Task: estimate the PBEsol+DMFT result for CoAsS (Pca2$_1$, #29).
Answer: maximum PM-phase persistent d-shell moment 0.000 Bohr magnetons and maximum short-time (τ = 0) d-shell moment 1.327 Bohr magnetons

Q: What does WC give for delta-Pd2Al3 (P-3m1) (-1% biaxial strain in the (11-20) plane)?
A: The N(E) within ~0.2 eV of E$_F$ is 0.235 states/eV per atom.

Task: estimate the HSE06 result for InGaZnO4 (R3m).
Answer: computed electronic band gap 2.96 eV
As measured, InGaZnO4 (phase not stated) has a band gap of 3.4 eV.

Q: What does PBEsol give for V$_2$Ta$_3$ (R-3m, #166)?
A: The (ρλ)_ab is 5.968 10⁻¹⁶ Ω m², the bulk resistivity × MFP, c direction is 5.226 10⁻¹⁶ Ω m², the isotropic Poisson ratio (VRH) is 0.377, the polycrystalline longitudinal sound velocity is 4.496 km s⁻¹, the v$_t$ (polycrystal) is 1.997 km s⁻¹ and the elastic-constant Debye temperature T$_D$ is 267.2 K.

Task: estimate the r2SCAN result for CsTlTaSI$_5$ (Imm2, #44) (remark: doubtful).
Answer: directionally averaged hole effective mass (harmonic mean) 0.967 m0

Task: estimate the PBEsol result for In2AlBAs4 (Amm2) (+2.25% biaxial strain in the (001) plane).
Answer: E$_{strained}$ − E$_{unstrained}$ 6.745 meV per atom and mean in-plane stress (negative in compression) 2.055 GPa

Task: estimate the r²SCAN+D3(BJ) result for YVS$_4$ (P-1, #2) (pressurized to 2 GPa).
Answer: computed E$_g$ (direct) 1.569 eV

Task: estimate the DD-RSH-CAM result for Al$_4$P$_3$As (P-4m2, #115).
Answer: computed E$_g$ (direct) 2.292 eV

Q: What does r2SCAN give for LiIrS$_2$ (R-3m, #166)?
A: The heat of formation is -0.84 eV/atom.

Task: estimate the r2SCAN result for KS (P63/mmc) (remark: without LO-TO splitting).
Answer: maximum zone-center phonon frequency (no LO-TO splitting) 455 cm⁻¹

Q: What does HISS give for YZnAsO (R-3m)?
A: The computed E$_g$ (direct) is 1.770 eV.
Measurements on YZnAsO (P4/nmm) find a band gap of 1.9 eV (optical).

Task: estimate the PET-OMAD-S (machine-learned potential) result for CaPtSiN (P4/nmm, #129).
Answer: mean atomic volume 15.7 Å³ per atom